Simulation summary

In the lab, HgSe (F-43m) shows a shear modulus of 14.8 GPa (isotropic average of measured elastic constants), a C11 of 62.2 GPa (zinc blende, 292 K, ultrasound), a C12 of 43.1 GPa (single crystal, 298 K), a C44 of 22 GPa (single crystal, 298 K) and a Poisson's ratio of 0.361 (isotropic average of measured elastic constants). Stillinger-Weber (force field) predicts that zinc-blende mercury(II) selenide (F-43m) has a modulus of rigidity (Hill average) of 18.81 GPa, a modulus of elasticity (Hill average) of 50.32 GPa, an elastic stiffness c11 of 70.47 GPa, an elastic stiffness c12 of 42.16 GPa, an elastic stiffness c44 of 22.76 GPa and a Poisson's ratio ν<sub>H</sub> in the Hill approximation of 0.338.

Measurements on Cr3Si (Pm-3n) find a shear modulus of 137 GPa, a Young's modulus of 342 GPa (single crystal, Voigt-Reuss mean of ultrasonic elastic constants) and a Poisson's ratio of 0.286. MACE-MPA-0 (machine-learned potential) predicts that Cr3Si (Fm-3m) has a modulus of rigidity (Hill average) of 66.05 GPa, a modulus of elasticity (Hill average) of 179.4 GPa, an elastic stiffness c11 of 287.2 GPa, an elastic stiffness c12 of 172.2 GPa, an elastic stiffness c44 of 72.46 GPa and a Poisson's ratio ν<sub>H</sub> in the Hill approximation of 0.358.

MACE-MPA-0 (machine-learned potential) predicts that Cu4FeSi2S7 (C2) (remark: not the ground state) has a modulus of rigidity (Hill average) of 30.55 GPa, a modulus of elasticity (Hill average) of 80.81 GPa, a Poisson's ratio ν<sub>H</sub> in the Hill approximation of 0.323, a polycrystalline P-wave velocity of 5.485 km s⁻¹, a speed of sound (shear waves, polycrystal) of 2.807 km s⁻¹ and a θ<sub>D</sub> from the mean sound velocity of 356.8 K.

PET-OMat-S (machine-learned potential) predicts that BaPtTeS<sub>6</sub> (P-31c) has a modulus of rigidity (Hill average) of 15.71 GPa, a modulus of elasticity (Hill average) of 42.04 GPa, a largest normal-mode wavenumber at the simulation cell's Brillouin-zone center of 361.4 cm^-1, a total energy with respect to the P312-ordered phase of 0.127 meV/atom, a Poisson's ratio ν<sub>H</sub> in the Hill approximation of 0.338 and a polycrystalline P-wave velocity of 3.813 km s⁻¹.

MACE-MPA-0 (machine-learned potential) gives Nb<sub>3</sub>TiO<sub>8</sub> (Pmmm) a modulus of rigidity (Hill average) of 73.04 GPa, a modulus of elasticity (Hill average) of 197.1 GPa, a Poisson's ratio ν<sub>H</sub> in the Hill approximation of 0.349, a polycrystalline P-wave velocity of 7.729 km s⁻¹, a speed of sound (shear waves, polycrystal) of 3.719 km s⁻¹ and a θ<sub>D</sub> from the mean sound velocity of 545.0 K.

PET-OMat-S (machine-learned potential) predicts that Ta<sub>3</sub>Co<sub>7</sub>MoAl (P3m1) has a modulus of rigidity (Hill average) of 86.38 GPa, a modulus of elasticity (Hill average) of 229.3 GPa, an elastic stiffness c11 of 381.4 GPa, an elastic stiffness c12 of 150.6 GPa, an elastic stiffness c13 of 148.9 GPa and an elastic stiffness c33 of 338.2 GPa.

PET-MAD-S 1.6 (machine-learned potential) predicts that CaIn<sub>2</sub>Pb (P4/mmm) has a modulus of rigidity (Hill average) of 17.29 GPa, a modulus of elasticity (Hill average) of 45.31 GPa, an elastic stiffness c11 of 60.96 GPa, an elastic stiffness c12 of 26.88 GPa, an elastic stiffness c13 of 30.51 GPa and an elastic stiffness c33 of 60.01 GPa.

PET-OMat-S (machine-learned potential) gives In<sub>7</sub>N<sub>2</sub>P<sub>2</sub>Sb<sub>3</sub> (R3m) a modulus of rigidity (Hill average) of 15.91 GPa, a modulus of elasticity (Hill average) of 42.92 GPa, an elastic stiffness c11 of 61.84 GPa, an elastic stiffness c12 of 35.59 GPa, an elastic stiffness c13 of 35.72 GPa and an elastic stiffness c33 of 97.20 GPa.

MACE-MPA-0 (machine-learned potential) gives ZrVMoN<sub>3</sub> (I4mm) a modulus of rigidity (Hill average) of 81.45 GPa, a modulus of elasticity (Hill average) of 221.3 GPa, an elastic stiffness c11 of 440.5 GPa, an elastic stiffness c12 of 254.0 GPa, an elastic stiffness c13 of 145.9 GPa and an elastic stiffness c33 of 402.4 GPa.

PBEsol predicts that Ti3Si (Pm-3n) (remark: doubtful) has a modulus of rigidity (Hill average) of 64.01 GPa, a modulus of elasticity (Hill average) of 166.8 GPa, an elastic stiffness c11 of 242.3 GPa, an elastic stiffness c12 of 90.86 GPa, a Poisson's ratio ν<sub>H</sub> in the Hill approximation of 0.303 and a polycrystalline P-wave velocity of 6.924 km s⁻¹.

PET-OMat-S (machine-learned potential) gives LaOs<sub>2</sub>In<sub>2</sub>B (P4/mmm) a modulus of rigidity (Hill average) of 82.51 GPa, a modulus of elasticity (Hill average) of 204.8 GPa, an elastic stiffness c11 of 301.1 GPa, an elastic stiffness c12 of 62.13 GPa, an elastic stiffness c13 of 68.83 GPa and an elastic stiffness c33 of 202.6 GPa.

SevenNet-l3i5 (machine-learned potential) predicts that Ag<sub>4</sub>SnBi (F-43m) has a modulus of rigidity (Hill average) of 10.95 GPa, a modulus of elasticity (Hill average) of 31.10 GPa, an elastic stiffness c11 of 74.58 GPa, an elastic stiffness c12 of 60.69 GPa, an elastic stiffness c44 of 14.86 GPa and a Poisson's ratio ν<sub>H</sub> in the Hill approximation of 0.421.

MACE-MPA-0 (machine-learned potential) predicts that Ag4Hg2SSeSi2Te6 (P1) has a modulus of rigidity (Hill average) of 10.79 GPa, a modulus of elasticity (Hill average) of 29.28 GPa, a Poisson's ratio ν<sub>H</sub> in the Hill approximation of 0.357, a polycrystalline P-wave velocity of 2.856 km s⁻¹, a speed of sound (shear waves, polycrystal) of 1.347 km s⁻¹ and a θ<sub>D</sub> from the mean sound velocity of 143.9 K.

r2SCAN gives Pd<sub>6</sub>Au<sub>5</sub>Ag (P2/m) a modulus of rigidity (Hill average) of 43.28 GPa, a modulus of elasticity (Hill average) of 119.4 GPa, a Poisson's ratio ν<sub>H</sub> in the Hill approximation of 0.379, a polycrystalline P-wave velocity of 3.866 km s⁻¹, a speed of sound (shear waves, polycrystal) of 1.707 km s⁻¹ and a θ<sub>D</sub> from the mean sound velocity of 227.1 K.

r2SCAN gives Li4WO5 (I4) a modulus of rigidity (Hill average) of 62.64 GPa, a modulus of elasticity (Hill average) of 147.7 GPa, an elastic stiffness c11 of 126.5 GPa, an elastic stiffness c12 of 33.61 GPa, an elastic stiffness c13 of 60.84 GPa and an elastic stiffness c33 of 133.5 GPa.

PBEsol predicts that TiPtSi (P-62m) has a modulus of rigidity (Hill average) of 100.9 GPa, a modulus of elasticity (Hill average) of 260.2 GPa, an elastic stiffness c11 of 349.4 GPa, an elastic stiffness c12 of 146.4 GPa, an elastic stiffness c13 of 143.6 GPa and an elastic stiffness c33 of 290.3 GPa.